At the DSH level, trigonal GaAl2N3 (P-3m1, #164) (at 8 gigapascals) shows a calculated electronic band gap of 5.1 eV. When GaAl2N3 (alloy, P63mc) is measured, the band gap is 4.87 eV (film, optical transmittance and reflectance).
According to DFT (r2SCAN), tetragonal CuAg (P4/nmm, #129) has an electronic DOS in a window of about ±0.2 eV centered on the Fermi energy of 0.270 states/eV per atom, an isotropically averaged Drude plasma energy of 8.684 eV, an intraband plasma energy for polarisation parallel to the basal plane of 8.933 eV, a c-axis Drude plasma frequency of 8.166 eV, an orientationally averaged ρλ figure of merit of 8.201 10⁻¹⁶ Ω m² and a product of resistivity and electron mean free path in the ab plane of 7.657 10⁻¹⁶ Ω m².
According to DFT-LDA, KHCl2 (R-3m) has an average volume per atom of 28 Å^3/atom.
According to DFT (PBEsol), monoclinic HgTl2PbBr4 (C2/m, #12) (ε_biax = -2.25% in the (010) plane) has a calculated minimum direct band gap of 1.914 eV.
At the DFT (PBEsol) level, monoclinic ScInS3 (P21/m, #11) (remark: doubtful: it relaxed to a cell whose proportions differ from the given one's by over 8%) shows a wavenumber of the lowest-lying optical phonon at the Brillouin zone centre (negative if imaginary) of 23.78 1/cm, an average electronic part of the relative permittivity of 7.639 and a long-wavelength index of refraction (isotropic average) of 2.764.
At the MACE-MPA-0 (machine-learned potential) level, Cr2FePd2 (Cmcm) (remark: doubtful: it relaxed to a cell whose proportions differ from the given one's by over 8%) shows a transverse wave speed c_T in a polycrystalline solid of 2.261 km s⁻¹ and an elastic Debye temperature θ_D of 317.4 K.
At the DFT (r2SCAN) level, MoSi (P4/nmm) shows a wavenumber of the lowest-lying optical phonon at the Brillouin zone centre (negative if imaginary) of 225.3 1/cm, a phonon-limited basal-plane resistivity at 300 K of 14.58 uOhm cm, a 300 K lattice-scattering resistivity along c of 21.16 uOhm cm, a λ of 0.232 and an electronic MFP λ_e (T = 300 K) of 11.76 nm.
According to SevenNet-l3i5 (machine-learned potential), rhombohedral NaLuAs2O6 (R3, #146) has a formation energy of -1.9 eV/atom.